Computed values

LiY6Ni2 (space group Immm), (101) surface by DFT (r2SCAN) -> surface formation energy 1.00 J/m2
CdI2-type palladium ditelluride by vdW-DF-cx -> density ρ 8.29 g/cm3, formation energy with respect to competing phases -47 meV per atom, density of states at the Fermi level 0.49 per eV per atom [lab value: density = 8.33 g/cm³ (Cd(OH)2 (C6) type, single crystal, pycnometry)]
monoclinic Ca2PdGa3 (space group Cm) by DFT (r2SCAN) -> E_form -0.69 eV atom⁻¹
orthorhombic calcium titanium trioxide (space group Pnma) by an optimally tuned hybrid (PBE-based) -> theoretical direct–fundamental bandgap difference (optimally tuned hybrid functional) 0.00 eV, tuned fraction of short-range exact exchange 23.4 %, second central moment of the Wannier function used in the tuning procedure 1.14 Å²
hexagonal DyZn5 (space group P6/mmm) by DFT (r2SCAN) -> phonon-limited resistivity at 300 K along the most conductive direction (r2SCAN, with any spin-orbit correction) 13.10 μΩ·cm
orthorhombic NaZnAl (space group Pnma) by DFT (r2SCAN) -> E_form -0.02 eV atom⁻¹
pyrite-type rhodium(IV) oxide by Boltzmann equation in r2SCAN (remark: without scattering by electrons or spins; metallic, and in good metals electrons carry most of the heat; the lattice part leaves out scattering by electrons, so may be too high) -> κph anisotropy ratio (max/min, 300 K, r2SCAN-BTE) 1.00, smallest principal value of the lattice thermal conductivity tensor at 300 K from the Boltzmann transport equation with r²SCAN 102.21 W/mK, r2SCAN direction-averaged lattice thermal conductivity κL at 300 K 102.2 W/mK
monoclinic Gd2MoO6 by hybrid DFT (HSE06) -> theoretical Eg^dir 3.46 eV [lab value: band gap = 3.28 eV (powder, absorption edge from reflection spectrum)]
cristobalite-type BAsO4 (space group I-4) by r2SCAN with the gap of HSE06, with independent particles -> n_max at 450 nm 1.71
BiInTe (space group P3m1) by hybrid DFT (HSE06) -> theoretical E_gap 0.00 eV
rhombohedral Ba3Lu4O9 (space group R3), temperature: 300 by Boltzmann equation in PET-MAD, on a structure that the potential relaxed and DFT didn't -> direction-averaged lattice thermal conductivity at 300 K from the phonon BTE with a machine-learning interatomic potential 1.69 W/mK, directionally averaged lattice thermal conductivity κL of the isotopically pure crystal at 300 K from the phonon BTE with an ML potential 1.69 W/mK, phonon ⟨Γ/ω⟩ at 300 K (MLIP, BTE) 5.65 %, off-diagonal fraction κOD/κL at 300 K (phonon Boltzmann transport, MLFF) 29.35 %, 4ph share of the total scattering rate of heat-carrying phonons at 300 K (phonon BTE with an ML potential) 7.4 %, phonon mean free path at 50% cumulative lattice thermal conductivity at 300 K (BTE, machine-learning potential) 12.1 nm
chalcopyrite silver selenogallate by DFT (r2SCAN) -> lattice thermal conductivity along the most conductive direction at 300 K (BTE, r2SCAN) 0.84 W/mK
Mo2BeB (space group Amm2) by DFT (r2SCAN) -> cell volume per atom 10.8 Å^3/atom
orthorhombic Ho5Pt2Te2 (space group Cmcm), temperature: 300 by DFT (r2SCAN) (remark: without scattering by electrons; metallic, and in good metals electrons carry most of the heat; the lattice part leaves out scattering by electrons, so may be too high) -> lattice thermal conductivity along the most conductive direction at 300 K (BTE, r2SCAN) 0.63 W/mK, Tr(κL)/3 of the isotopically pure material at 300 K (BTE, r2SCAN functional) 0.50 W/mK, lattice thermal conductivity κa at 300 K from r2SCAN BTE calculations 0.63 W/mK, phonon thermal conductivity along b at 300 K from r²SCAN Boltzmann transport calculations 0.45 W/mK, c-axis lattice thermal conductivity at 300 K from the Boltzmann transport equation with r2SCAN 0.41 W/mK
rhombohedral TiCrC2 (space group R-3m) by DFT (r2SCAN) -> density ρ 5.45 g/cm3, formation energy with respect to competing phases 67 meV per atom, E_coh 6.27 eV atom⁻¹, density of states at the Fermi level 0.49 per eV per atom
monoclinic Ba2LaTaO6 (space group C2/m) by hybrid DFT (HSE06) -> theoretical Eg^dir 5.20 eV